DFT results

crystal; space group; case; measured; functional; remark; result
monoclinic In3Ag5S4; Cm, monoclinic; -; -; DFT (PBEsol); -; mean distance from the S site to its first shell of neighbours 2.459 Å
monoclinic ZrGeSi; C2/c, monoclinic; -3.6% uniaxial strain along [001]; -; DFT (PBE); -; density of states within about 0.2 eV of the Fermi level 0.310 states/eV per atom
monoclinic NiVTe4; P21/m, monoclinic; -2.4% uniaxial strain along [010]; -; DFT (PBE); -; calculated band gap 0.00 eV
AgPdAl2; Fm-3m; on the lattice of LiPdAl2; -; PET-OMAD-S (machine-learned potential); -; lowest optical phonon at the zone centre (negative if imaginary) 121.3 cm⁻¹
orthorhombic WRu4Ir; Amm2, orthorhombic; -3.6% uniaxial strain along [100]; -; PET-OMat-S (machine-learned potential); -; "energy relative to the unstrained cell 28.69 meV/atom; uniaxial stress, positive in tension -17.86 GPa"
tetragonal TiTaRu2; P4/mmm, tetragonal; -; -; DFT (PBEsol); without LO-TO splitting; highest zone-center phonon 278 cm⁻¹
trigonal BaCd2CTe; P3m1, trigonal; -; -; HSEsol; -; calculated smallest direct gap 0.522 eV
tetragonal Li2AgMnO3; P42/mnm, tetragonal; -; -; r2SCAN meta-GGA; -; largest spin moment on one atom 3.490 μB
monoclinic Fe3Co2Pd5; C2/m, monoclinic; +0.8% biaxial strain in the (100) plane; -; DFT (PBE); -; "density of states within about 0.2 eV of the Fermi level 0.911 states/eV per atom; spin polarisation near the Fermi level -69.08 %; largest spin moment on one atom 3.025 μB; energy relative to the unstrained cell 1.605 meV/atom; mean in-plane stress, positive in tension 2.392 GPa"
orthorhombic AgSb2Au; Cmmm, orthorhombic; -; -; r2SCAN meta-GGA; -; "density of states within about 0.2 eV of the Fermi level 0.366 states/eV per atom; mean Fermi velocity 12.96 10⁵ m/s"
Cs2Ni3P2I2; Fmm2; +0.5% biaxial strain in the (100) plane; -; DFT (PBEsol); -; "longest distance from Cs to its first shell of neighbours 3.927 Å; strain normal to the (100) plane -0.349 %"
cubic WCu; Pm-3m, cubic; -; -; PET-OMat-S (machine-learned potential); -; formation energy 0.62 eV per atom
cubic Ca2TiSnO6; Fm-3m, cubic; on the lattice of Sr2TiSnO6; -; AM05; doubtful; electron effective mass 0.46 electron masses
hexagonal TaTi2C2Si; P-6m2, hexagonal; +1.6% uniaxial strain along [11-20]; -; DFT-LDA; -; volume 11.9 Å³ per atom
Hg2STe; R3m; +0.75% uniaxial strain along [11-20]; -; DFT (PBEsol); -; calculated band gap 0.00 eV
L10 NiFe; P4/mmm; -; Fe0.5Ni0.5 (alloy, Fm-3m): saturation moment per atom = 1.69 μB (experimental value quoted from Swartzendruber et al.); DFT-LDA; -; magnetic moment 1.63 μB per atom